DFT results

| formula | symmetry | system | method | remark | result | expt. |
|---|---|---|---|---|---|---|
| orthorhombic lanthanum scandate | - | +3% uniaxial strain along [100] | PBEsol | without LO-TO splitting | highest-frequency Γ mode without LO–TO splitting 645 cm^-1 | - |
| rocksalt silver chloride | - | - | revPBE | - | calculated minimum direct band gap 2.891 eV | smallest direct gap 5.15 eV |
| GaAlBN3 | Cmcm | - | r2SCAN+rVV10 | - | electron effective mass 0.37 m_0 | - |
| ordered Hf0.25Ti0.75Si | Pmmm, orthorhombic | -0.5% biaxial strain in the (010) plane | PBEsol | doubtful | strain-induced change in total energy 0.602 meV atom⁻¹ | - |
| ordered In0.375Ga0.625Se | - | ultrathin sheet, +2% biaxial strain in its plane | PBE | - | directional harmonic mean hole mass ⟨1/m_h*⟩⁻¹ 2.960 m_0; strain-induced change in total energy 6.029 meV atom⁻¹; average in-plane stress (tensile positive) 1.367 N/m | - |
| HfIn2MgO6 | P-3m1, trigonal | +2.25% uniaxial strain along [11-20] | PBEsol | - | electron effective mass 0.30 m_0 | - |
| cubic double perovskite BiBa2SbO6 | - | +1.2% biaxial strain in the (001) plane | PBE | - | electron effective mass 0.31 m_0 | - |
| HFeSe2 | Pnnm | +2.4% biaxial strain in the (001) plane, other dimensions held | PBEsol | - | max. atomic spin moment m_s 0.817 μB; strain-induced change in total energy 11.70 meV atom⁻¹; mean in-plane stress σ_∥ (positive = tensile) 5.339 GPa | - |
| BST50 | P4/mmm, tetragonal | -0.8% uniaxial strain along [110] | PBEsol | - | unit-cell edge length a 3.924 Å; cell parameter along the c axis 7.885 Å; volumetric mass density 5.698 g cm⁻³; mean distance to the closest neighbouring atom 2.115 Å; d_min(O–first shell) 1.932 Å; first-shell O bond distance (max.) 2.010 Å | - |
| cobalt aluminide | P2/m, monoclinic | - | PET-OMat-S (machine-learned potential) | - | volume 12 Å³/atom | - |
| MnSnBO4 | Pnma, orthorhombic | - | PBE+U | - | max. atomic spin moment m_s 3.900 μB | - |
| ordered Mg0.5Zn0.5Se | R3m, rhombohedral | at 3 GPa | PBEsol+D3(BJ) | - | volume 22 Å³/atom | - |
| CuAu-ordered Al0.5In0.5As | P-4m2, tetragonal | +1.6% uniaxial strain along [110] | HSE06 | - | calculated minimum direct band gap 1.322 eV | - |
| Al2Sc3YN6 | Cm, monoclinic | - | PBE | - | directional harmonic mean hole mass ⟨1/m_h*⟩⁻¹ 0.466 m_0 | - |
| WZ indium phosphide | - | +2% uniaxial strain along [0001] | r2SCAN | without LO-TO splitting | highest-frequency Γ mode without LO–TO splitting 322 cm^-1 | unstrained InP (zincblende, F-43m): highest zone-centre phonon 308.2 cm⁻¹ (4.2 K, quoted from earlier work) |
| gallium selenide | - | ultrathin sheet | PBEsol | - | electron affinity (EA) 3.8 eV | - |
| MoTe4Br | P-1, triclinic | at 1 GPa | PBE0@PBE | - | calculated minimum direct band gap 1.794 eV | - |
| CdPdLi2 | Fm-3m, cubic | on the lattice of Li2PdAg | PBE | doubtful | average band velocity magnitude at E_F 9.037 10⁵ m/s | - |
| Zr4CP4 | I4/mmm, tetragonal | +0.75% biaxial strain in the (001) plane | SCAN | - | calculated E_gap 0.0 eV | - |
| GeSb2S4 | R3m, rhombohedral | +1% uniaxial strain along [0001], other dimensions held | LAK | - | directional harmonic mean hole mass ⟨1/m_h*⟩⁻¹ 0.729 m_0 | - |
| Ga6AlP3As4 | R3m | +1.5% uniaxial strain along [11-20] | PET-OMat-S (machine-learned potential) | - | strain-induced change in total energy 1.673 meV atom⁻¹; uniaxial tensile stress (negative in compression) 1.569 GPa | - |
| ordered Si0.5Ge0.5 | R-3m, rhombohedral | - | PBE | - | volumetric mass density 3.806 g cm⁻³; mean distance to the closest neighbouring atom 2.415 Å; unit-cell edge length a 3.960 Å; cell parameter along the c axis 19.42 Å; Si-site bond length averaged over the 4 nearest neighbours 2.410 Å | - |
| Ti2ZrBa3O9 | P4mm, tetragonal | - | PBEsol | doubtful | directional harmonic mean hole mass ⟨1/m_h*⟩⁻¹ 1.201 m_0 | - |
| In2PAs | P-4m2 | +1% uniaxial strain along [001] | PBEsol | - | volume 27 Å³/atom | - |
| AlSc2YN4 | C2/m, monoclinic | - | LDA | doubtful: the gap is so narrow that the bands may be crossed or inverted | calculated minimum direct band gap 1.043 eV | - |
| SiO2 | Pna21 | +1.6% uniaxial strain along [001] | PBEsol | without LO-TO splitting | highest-frequency Γ mode without LO–TO splitting 1181 cm^-1 | unstrained SiO2 (P42/mnm): highest zone-centre phonon 966.2 cm⁻¹ (Raman) |
| ordered Cs0.5Rb0.5Br | R-3m, rhombohedral | - | HSE06@PBE | - | calculated minimum direct band gap 5.304 eV | - |
| ZnMgB4C4 | P2/m, monoclinic | - | PBE | - | formation energy 0.0 eV/atom | - |
| MnCdTe2 | Cm, monoclinic | - | PBEsol | - | formation energy -0.1 eV/atom | - |
| platinum silicide | P6_3/mmc, hexagonal | - | revTPSS | - | electronic DOS in a window of about ±0.2 eV centered on the Fermi energy 0.345 states/eV per atom; average band velocity magnitude at E_F 8.959 10⁵ m/s | - |
| ordered CdSe0.5Te0.5 | R3m, rhombohedral | - | PBEsol | - | calculated minimum direct band gap 0.171 eV | - |
| L12 Pt3Sn | Pm-3m | - | PW91 | - | volume 17 Å³/atom | volume 16.00 Å³/atom (diffraction) |